Simulation summary

Formula & Space group & System & experiment & Theory & Remark & Cell volume per atom [Å³/atom] \\
\hline
CdHgZn4O6 & P3m1 & - & - & DFT (LDA) & - & 12.7 \\
monoclinic C$_6$H$_2$Cl$_2$O$_4$ & P2$_1$/c & - & volume = 12.31 Å³/atom (100 K, diffraction) & r2SCAN+D3(BJ) & - & 12.1 \\
trigonal Pb$_2$Se$_5$Sn$_4$Te & P3m1 & - & - & DFT-PBEsol & - & 27.7 \\
Ba2LaRuO6 & R-3 & - & Ba2LaRuO6 (P-1): volume = 15.59 Å³/atom (diffraction) & MACE-MPA-0+D3(BJ) (machine-learned potential) & - & 15.8 \\
rhombohedral CuF$_6$Pb & R$\bar{3}$ & - & - & SevenNet-0 (machine-learned potential) & doubtful: it relaxed to a cell whose proportions differ from the given one's by over 8% & 16.0 \\
hexagonal barium difluoride & - & P = 16 GPa & BaF2 (Fm-3m) at ambient pressure: volume = 19.86 Å³/atom (diffraction) & PET-MAD-S 1.6 (machine-learned potential) & - & 14.2 \\
Ba2HgSbBi & Cmc21 & +0.75% biaxial strain in the (001) plane & - & DFT-PBEsol & - & 37.4 \\
RhLi7 & Fm-3m & - & - & hybrid DFT (HSE06) & - & 15.4 \\
Li2BeSnSe4 & I-4 & at 1 GPa & - & PET-MAD-S 1.6 (machine-learned potential) & - & 22.6 \\
orthorhombic AlB$_4$N$_5$ & Imm2 & - & - & DFT-PBEsol & - & 6.7 \\
tetragonal tungsten digermanide & I4/mmm & - & - & PET-MAD-S 1.6 (machine-learned potential) & - & 15.0 \\
orthorhombic O$_5$Sr$_2$Ti$_2$ & Pmmm & - & - & DFT-PBEsol & - & 13.1 \\